BaZn2As2 (Pnma): theory against experiment

Volume: expt.: 23.19 Å³/atom (diffraction) | calculated: PET-OMAD-S+D3(BJ) (machine-learned potential) 21.54 Å³/atom; LDA 21.71 Å³/atom; PET-OMat-S (machine-learned potential) 23.96 Å³/atom; HSE06+D3 22.06 Å³/atom